{"formula": "PtCu", "sg": "Fd-3m", "xc": "DFT (r2SCAN)", "magnetic moment per atom [μ_B/atom]": 0.00}
{"formula": "Hf₁₆Ni₃₁HgAl₁₆", "sg": "No. 217", "xc": "DFT (r2SCAN)", "enthalpy of formation [eV atom⁻¹]": -0.60}
{"formula": "Mn₂NbGa", "sg": "No. 63", "xc": "DFT (r2SCAN)", "compression modulus [GPa]": 100}
{"formula": "Ag₃Ta₄O₁₂", "sg": "No. 204", "case": "neutral oxygen-site vacancy (VO)", "xc": "DFT (r2SCAN)", "M_tot(with vacancy) − M_tot(pristine) [μ_B]": -2.25}
{"formula": "Cs₂MgO₂", "sg": "No. 72", "xc": "hybrid DFT (HSE06)", "calculated Eg^dir [eV]": 3.95, "calculated band-gap energy (incl. SOC) [eV]": 3.50}
{"formula": "CuZn₁₀GaS₁₂", "sg": "No. 143", "xc": "r2SCANh", "calculated bandgap energy [eV]": 2.75}
{"formula": "Zr₂NbGe₂", "sg": "No. 127", "case": "compare: mixture", "xc": "BEEF-vdW against the same mixture relaxed again", "BEEF-vdW energy relative to the mixture of competing phases [meV atom⁻¹]": 15}
{"formula": "Hf₄B₂Te", "sg": "No. 194", "xc": "DFT (r2SCAN)", "enthalpy of formation [eV atom⁻¹]": -0.60}
{"formula": "Ni₂Cu₄₉Ge₆", "sg": "No. 8", "case": "(001) slab", "xc": "DFT (r2SCAN)", "remark": "on the NiCuGe side of (001), next to Cu and Ni", "energy barrier for dissociating gaseous H₂O on the surface (r²SCAN) [eV]": 0.06, "H₂O dissociation barrier relative to the adsorbed molecule at the r2SCAN level [eV]": 0.68, "DFT-r2SCAN transition-state energy for bond cleavage in H₂O [eV]": 0.06, "r2SCAN dissociative adsorption energy of H₂O (adjacent fragments) [eV]": -1.06}
{"formula": "KCuHfSe₃", "sg": "No. 11", "case": "(001) slab", "xc": "DFT (r2SCAN)", "γ_surf [J m⁻²]": 0.19}
{"formula": "Ca2PbSnSi2O10", "sg": "P-1", "xc": "hybrid DFT (HSE06)", "calculated bandgap energy [eV]": 3.65}
{"formula": "Y₄CuAu₃Si₄", "sg": "No. 194", "xc": "DFT (r2SCAN)", "compression modulus [GPa]": 106}
{"formula": "Rb₂ScAl₉C₂Se₁₂", "sg": "No. 115", "xc": "DFT (r2SCAN)", "enthalpy of formation [eV atom⁻¹]": -1.07}
{"formula": "La4Pt6O19", "sg": "P-3m1", "case": "(0001) surface", "xc": "DFT (r2SCAN)", "ionization energy [eV]": 5.96}
{"formula": "Ba₂MgZnAs₂F₂", "sg": "No. 115", "xc": "DFT (r2SCAN)", "ε∞ (r2SCAN)": 6.19}
{"formula": "HfSb₅Se₁₂", "sg": "No. 2", "xc": "r2SCAN+rVV10", "shear elastic modulus [GPa]": 8, "modulus of elasticity in tension [GPa]": 20}
{"formula": "InSbS₄", "sg": "No. 10", "case": "(001) slab", "xc": "r2SCAN+rVV10", "ionization energy [eV]": 6.61}
{"formula": "InGeAsO6", "sg": "P312", "xc": "DFT (r2SCAN)", "ε∞ (r2SCAN)": 3.92}
{"formula": "Zr₂MoAl₃", "sg": "No. 63", "xc": "DFT (r2SCAN)", "compression modulus [GPa]": 139}
{"formula": "BaSrLaAlS5", "sg": "Ima2", "xc": "PBEsol, at the ground state's structure", "estimated energy separation from the Ce³⁺ 5d state to the conduction band minimum [eV]": 0.55}
{"formula": "HoOF", "sg": "No. 62", "measured": "HoOF (phase not stated): density 8.4 g/cm³", "xc": "DFT (r2SCAN)", "D_calc [g/cm3]": 9.24, "E_compound − E_competing phases [meV atom⁻¹]": 46}
{"formula": "Ba4WO7", "sg": "C2/c", "xc": "hybrid DFT (HSE06)", "cell volume per atom [Å³/atom]": 17.4}
{"formula": "Ga₂Al₇", "sg": "No. 123", "xc": "DFT (r2SCAN)", "shear elastic modulus [GPa]": 29, "modulus of elasticity in tension [GPa]": 79}
{"formula": "Bi₂Be₂SiO₇", "sg": "No. 113", "xc": "r2SCAN+rVV10", "enthalpy of formation [eV atom⁻¹]": -2.35}
{"formula": "Co₂F₅", "sg": "No. 15", "xc": "r2SCAN+U", "magnetic moment per atom [μ_B/atom]": 0.00}
{"formula": "W₂TeSe₃", "sg": "No. 156", "case": "elements: metals", "xc": "r2SCAN+rVV10", "lowest antisite pair formation energy [eV]": 7.31}
{"formula": "Cu₅Sn₄", "sg": "No. 25", "case": "slab: large", "xc": "DFT (r2SCAN)", "remark": "−0.33 eV on another face", "E_ads of CO (r2SCAN) [eV]": -0.81}
{"formula": "wurtzite ZnS", "sg": "No. 186", "measured": "shear modulus 33.3 GPa (single crystal), Young's modulus 87.3 GPa (single crystal)", "xc": "DFT (r2SCAN)", "shear elastic modulus [GPa]": 35, "modulus of elasticity in tension [GPa]": 92}
{"formula": "ZnV₂O₆", "sg": "No. 68", "xc": "r2SCAN+rVV10", "magnetic moment per atom [μ_B/atom]": 0.00}
{"formula": "Zn₈Ge₃SiO₁₆", "sg": "No. 115", "xc": "DFT (r2SCAN)", "magnetic moment per atom [μ_B/atom]": 0.00}
{"formula": "Al₄O₂(BO₄)(BO₃)", "sg": "No. 36", "xc": "r2SCAN+rVV10", "calculated bandgap energy [eV]": 5.82}
{"formula": "KBa₆TiRu₄O₁₈", "sg": "No. 164", "xc": "r2SCAN+rVV10", "cell volume per atom [Å³/atom]": 14.5}